First-principles data

1. La-Au-Cu compound LaAu3Cu2 (space group P6/mmm): DFT-PBEsol bulk modulus B0 128 GPa
2. titanium gallium nitride (Ti6Ga2N) (space group I4/mmm): DFT-PBEsol elastic stiffness constant C33 162.2 GPa, elastic stiffness constant C44 85.27 GPa, Poisson's ratio νH in the Hill approximation 0.357, longitudinal sound speed in the polycrystalline material 6.142 km s⁻¹, polycrystalline transverse sound velocity 2.898 km s⁻¹, Debye temperature from elastic wave velocities 398.6 K
3. magnesium vanadium oxide (MgVO3) (space group Cmcm): PET-OMat-S (machine-learned potential) lowest optical phonon frequency at Γ (imaginary shown as negative) 91.44 cm^-1
4. MoSSe (space group Cm), ε_biax = +2.25% in the (100) plane, all other strains zero: r2SCAN+rVV10 calculated band gap Eg 0.66 eV; vs experimental value: MoSSe (P3m1): band gap = 1.96 eV (film, 1 layer, 13 K, scanning tunnelling spectroscopy)
5. palladium platinum antimonide (PdPt2Sb2) (space group R-3m): DFT-PBEsol E_form -0.39 eV per atom
6. strontium monoxide (SrO) (space group P6_3/mmc): M06-SX calculated minimum direct energy gap 3.805 eV; vs experimental value: SrO (phase not stated): smallest direct gap = 5.79 eV (2 K, at X)
7. InAl3As4 (space group Pmm2): DFT-PBEsol (remark: without LO-TO splitting) top zone-centre optical mode 369 cm^-1
8. ZnGeO3 (space group R-3c): HSE06@PBE calculated band gap Eg 3.42 eV
9. V-Mo-Ir compound V2MoIr (space group Fm-3m): optB86b-vdW bulk modulus B0 266 GPa
10. SbAsP6 (space group R3): DFT (LDA) Hill-averaged shear modulus GH 18.43 GPa, E_VRH 48.48 GPa, elastic stiffness constant C11 75.44 GPa, elastic stiffness constant C12 38.46 GPa, elastic stiffness constant C13 32.05 GPa, elastic stiffness constant C33 49.52 GPa
11. CsCl-type iron monosilicide: DFT-r2SCAN average volume per atom 10.2 Å³/atom
12. indium aluminum phosphide (In2AlP3) (space group P3m1): PET-OMAD-S (machine-learned potential) average volume per atom 23.7 Å³/atom